Hg2 S1 Se3 Zn2 in R3m, rhombohedral
functional: HSE
calculated minimum direct energy gap: 0.596 eV

Br1 Cs5 F4 in C2/m, monoclinic
functional: AM05
atomic volume: 31.7 Å³/atom

ScMo5 in C2/m, -1.5% biaxial strain in the (001) plane
functional: SevenNet-0 (machine-learned potential)
total energy per atom referenced to zero strain: 2.338 meV/atom
average in-plane stress (σ$_{xx}$ + σ$_{yy}$)/2 (tensile > 0): -1.341 GPa

C3 Hf1 V2 in P$\bar{3}$m1, trigonal
functional: AM05
density of states N(E) averaged over approximately E$_{F}$ ± 0.2 eV: 0.385 states/eV per atom

Cu5 Mg1 in R32, rhombohedral
functional: PET-OMat-S (machine-learned potential)
atomic volume: 12.8 Å³/atom

wurtzite BAs in P63mc
functional: r²SCAN
Hill-averaged shear modulus G$_{H}$: 138.7 GPa
Hill-averaged Young's modulus: 314.1 GPa
stiffness matrix element C11: 345.9 GPa
stiffness matrix element C12: 55.07 GPa
stiffness matrix element C13: 22.69 GPa
stiffness matrix element C33: 388.7 GPa
lab value: BAs (cubic, F-43m): Young's modulus = 388 GPa (single crystal); BAs (zinc blende, F-43m): shear modulus = 128 GPa (single crystal, from measured elastic constants)

Co2 Ni1 Ta2 V1 in C2/m, monoclinic
functional: optPBE-vdW
ΔE$_{f}$: -0.26 eV/atom

Cu1 Sn1 Zr1 in P$\bar{6}$m2, hexagonal
functional: rev-vdW-DF2
ΔE$_{f}$: -0.37 eV/atom